{"formula": "gallium monosulfide (GaS)", "case": "freestanding sheet", "xc": "PBEsol", "lattice constant a [Å]": 3.595, "height between the outermost atoms [Å]": 4.639}
{"formula": "orthorhombic vanadium(IV) oxide (VO₂)", "sg": "Pmc2₁", "case": "under biaxial strain of +3% in the (001) plane", "xc": "PBE", "remark": "not the ground state", "lattice constant a [Å]": 3.076, "lattice constant b [Å]": 4.541, "lattice constant c [Å]": 9.614, "density [g/cm³]": 4.102, "mean distance to the nearest neighbour [Å]": 1.841, "shortest distance from V to its first shell of neighbours [Å]": 1.790, "lab value": "unstrained VO2 (P21/c): density = 4.65 g/cm³"}
{"formula": "Hg2ZnS2Se", "sg": "P3m1", "case": "-2% uniaxial strain along [1-100]", "xc": "PBE", "lattice constant a [Å]": 4.099, "lattice constant c [Å]": 10.38, "density [g/cm³]": 6.604, "mean distance to the nearest neighbour [Å]": 2.503, "shortest distance from S to its first shell of neighbours [Å]": 2.448, "longest distance from S to its first shell of neighbours [Å]": 2.582}
{"formula": "hexagonal TlNbGe₂", "sg": "P6₃mc", "xc": "PBE", "lattice constant a [Å]": 3.492, "lattice constant c [Å]": 16.64, "density [g/cm³]": 8.366, "mean distance to the nearest neighbour [Å]": 2.704}
{"formula": "monoclinic titanium trisulphide (TiS₃)", "sg": "P2₁/m", "case": "under biaxial strain of +0.75% in the (001) plane", "xc": "PBE+D3(BJ)", "lattice constant a [Å]": 4.934, "lattice constant b [Å]": 3.400, "lattice constant c [Å]": 8.639, "density [g/cm³]": 3.326, "mean distance to the nearest neighbour [Å]": 2.249, "shortest distance from Ti to its first shell of neighbours [Å]": 2.455, "lab value": "TiS3 (P21/m): a = 4.968, b = 3.401, c = 8.81 Å (295 K, powder X-ray diffraction, on the paper's own axes); unstrained TiS3 (P21/m): density = 3.25 g/cm³ (x-ray)"}
{"formula": "trigonal trimagnesium dibismuthide", "xc": "PBE", "lattice constant a [Å]": 4.714, "lattice constant c [Å]": 7.419, "density [g/cm³]": 5.709, "mean distance to the nearest neighbour [Å]": 2.992, "lab value": "a = 4.666, c = 7.401 Å (D5_2 (La2O3 type)), density = 5.945 g/cm³ (298 K)"}
{"formula": "tetragonal CdTeMoO₆", "sg": "P4̄2₁m", "xc": "PBE+D3(BJ)", "lattice constant a [Å]": 5.298, "lattice constant c [Å]": 9.085, "density [g/cm³]": 5.626, "mean distance to the nearest neighbour [Å]": 1.875, "shortest distance from Mo to its first shell of neighbours [Å]": 1.724, "longest distance from Mo to its first shell of neighbours [Å]": 1.867, "lab value": "a = 5.284, c = 9.059 Å (diffraction), density = 5.59 g/cm³ (tetragonal, directly measured density)"}
{"formula": "trigonal zinc germanium dinitride (ZnGeN₂)", "sg": "P3m1", "xc": "PBE", "lattice constant a [Å]": 3.214, "lattice constant c [Å]": 5.358, "density [g/cm³]": 5.751, "mean distance to the nearest neighbour [Å]": 1.893, "shortest distance from Zn to its first shell of neighbours [Å]": 1.987, "longest distance from Zn to its first shell of neighbours [Å]": 2.116}
{"formula": "orthorhombic IrMoO₅", "sg": "Amm2", "case": "under biaxial strain of +1.6% in the (001) plane", "xc": "PBEsol", "lattice constant a [Å]": 3.813, "lattice constant b [Å]": 3.971, "lattice constant c [Å]": 12.26, "density [g/cm³]": 6.587, "mean distance to the nearest neighbour [Å]": 1.903, "shortest distance from O to its first shell of neighbours [Å]": 1.776}
{"formula": "trigonal GeBi₄Te₇", "sg": "P3̄m1", "xc": "rev-vdW-DF2", "lattice constant a [Å]": 4.390, "lattice constant c [Å]": 23.97, "density [g/cm³]": 7.478, "mean distance to the nearest neighbour [Å]": 3.082, "shortest distance from Ge to its first shell of neighbours [Å]": 3.022, "longest distance from Ge to its first shell of neighbours [Å]": 3.022, "lab value": "a = 4.351 Å (trigonal), density = 7.61 g/cm³ (hexagonal)"}
{"formula": "rhombohedral In₃GaSe₂S₂", "sg": "R3m", "case": "under biaxial strain of -1% in the (0001) plane", "xc": "PBE+D3(BJ)", "lattice constant a [Å]": 3.847, "lattice constant c [Å]": 48.86, "density [g/cm³]": 5.061, "mean distance to the nearest neighbour [Å]": 2.544, "shortest distance from In to its first shell of neighbours [Å]": 2.528, "longest distance from In to its first shell of neighbours [Å]": 2.787}
{"formula": "La3AgGeS7", "sg": "P63", "xc": "r2SCAN", "lattice constant a [Å]": 10.49, "lattice constant c [Å]": 5.875, "density [g/cm³]": 4.875, "mean distance to the nearest neighbour [Å]": 2.469, "lab value": "a = 10.423 Å (hexagonal), density = 4.966 g/cm³ (hexagonal, X-ray density)"}
{"formula": "trigonal W₅MoN₆", "sg": "P3m1", "xc": "PBEsol", "lattice constant a [Å]": 2.896, "lattice constant c [Å]": 19.14, "density [g/cm³]": 13.13, "mean distance to the nearest neighbour [Å]": 1.986, "shortest distance from N to its first shell of neighbours [Å]": 1.974, "longest distance from N to its first shell of neighbours [Å]": 2.068}
{"formula": "Hf2Ti2CN3", "sg": "Cm", "xc": "r2SCAN", "lattice constant a [Å]": 10.31, "lattice constant b [Å]": 3.129, "lattice constant c [Å]": 5.425, "density [g/cm³]": 9.764, "mean distance to the nearest neighbour [Å]": 2.185, "β of the conventional cell [°]": 100.1}
{"formula": "rhombohedral Li₂HfWO₆", "sg": "R3", "case": "ε_[0001] = -4.5%, uniaxial", "xc": "PBE", "lattice constant a [Å]": 5.282, "lattice constant c [Å]": 13.31, "density [g/cm³]": 7.312, "mean distance to the nearest neighbour [Å]": 1.961, "shortest distance from Li to its first shell of neighbours [Å]": 2.012, "longest distance from Li to its first shell of neighbours [Å]": 2.252}
{"formula": "tetragonal ZrTiNbN₃", "sg": "I4mm", "case": "under biaxial strain of +1% in the (001) plane", "xc": "PBE", "lattice constant a [Å]": 3.168, "lattice constant c [Å]": 13.27, "density [g/cm³]": 6.832, "mean distance to the nearest neighbour [Å]": 2.146, "shortest distance from Nb to its first shell of neighbours [Å]": 2.129, "longest distance from Nb to its first shell of neighbours [Å]": 2.342}